Computed values

Formula	Space group	Case	expt.	Method	net spin moment [μ_B/atom]
IrCoAl2	P4/mmm	-	-	DFT-PBEsol	0.1
cubic perovskite FeBaO3	-	spins alternating (110) planes	FeBaO3 (cubic perovskite, Pm-3m): saturation moment per atom = 0.7 μB (powder, in a saturating field, magnetisation)	BLYP	0.0
NiIBr	-	sheet, +4% biaxial strain in its plane	-	HSEsol	0.7
CdGd2P2	No. 36	-	-	PBE+U	0.0